Simulation summary

r²SCAN gives InCoGe (P4/nmm) a magnetic moment of 0.24 μB/atom.
GGA-PBEsol predicts that Co2O (Pnnm) has a longitudinal acoustic velocity (polycrystalline average) of 5.727 km/s, a polycrystalline transverse sound velocity of 2.379 km/s and an elastic-constant Debye temperature T_D of 374.9 K.
r²SCAN gives Cu3SrBa2As3 (R32) (uniaxially strained by +1% along [11-20], zero transverse strain) a density of states N(E) averaged over approximately E_F ± 0.4 eV of 0.212 states/eV per atom, a total energy per atom referenced to zero strain of 0.902 meV/atom and a σ (uniaxial, tension positive) of 1.232 GPa.
r²SCAN predicts that Ti3Zr3N (P1) (under 4.5 GPa pressure) has a calculated E_gap of 0.00 eV.
PET-OMat-S (machine-learned potential) gives NiPt2Hf3Si3 (P3m1) a C44 of 72.74 GPa, a Poisson's ratio ν_H in the Hill approximation of 0.284, a longitudinal acoustic velocity (polycrystalline average) of 4.723 km/s, a polycrystalline transverse sound velocity of 2.592 km/s and an elastic-constant Debye temperature T_D of 328.6 K.
r²SCAN+D3(BJ)-ATM predicts that C7H4Cl2Se (P21/m) has a lowest zone-center optical phonon frequency (negative if imaginary) of 30.43 cm-1.
r²SCAN gives Au3K2CsSb2 (R-3m) a formation energy per atom of -0.58 eV per atom.
r²SCAN+SOC gives FeCoAs (F-43m) (remark: doubtful) a magnetic moment of 1.07 μB/atom.
LDA predicts that Sn2InAu9 (P-6m2) has a density of states N(E) averaged over approximately E_F ± 0.4 eV of 0.320 states/eV per atom.
AM05+U gives copper(I) ferrite (CuFeO2) (P6_3/mmc) (udud magnetic order) (remark: doubtful: it relaxed to a cell whose proportions differ from the given one's by over 8%) a magnetic moment of 0.00 μB/atom. When CuFeO2 (delafossite, rhombohedral, R-3m) is measured, the saturation moment per atom is 1.25 μB (powder, in a saturating field, 8 K, pulsed-field magnetization).
r²SCAN gives tetragonal SrSnO3 (I4/mcm) (+1.5% biaxial strain in the (001) plane) (remark: doubtful) a m_h* (harmonic average over directions) of 1.730 m₀.
r²SCAN predicts that Mn4WNb (P-3m1) (+2% equibiaxial strain in (0001)) has a strain perpendicular to the (0001) plane of -1.706 %.
vdW-DF3-opt1 gives Sc2Ca3O6 (I4/mmm) (at the lattice parameters of Ca3Ga2O6) a calculated E_gap of 2.96 eV.
rev-vdW-DF2 predicts that SnAl2CdO6 (P-3m1) ((0001) plane strained biaxially by +2%, remaining dimensions unchanged) has a total energy per atom referenced to zero strain of 10.13 meV/atom and a mean in-plane stress σ_∥ (positive = tensile) of 6.846 GPa.
r²SCAN predicts that Co4Pd3Ni3 (P3m1) has an average volume per atom of 12.2 Å3/atom.
GGA-PBEsol gives Ga2CuHf (Cmcm) (under 8 GPa pressure) an average volume per atom of 14.6 Å3/atom.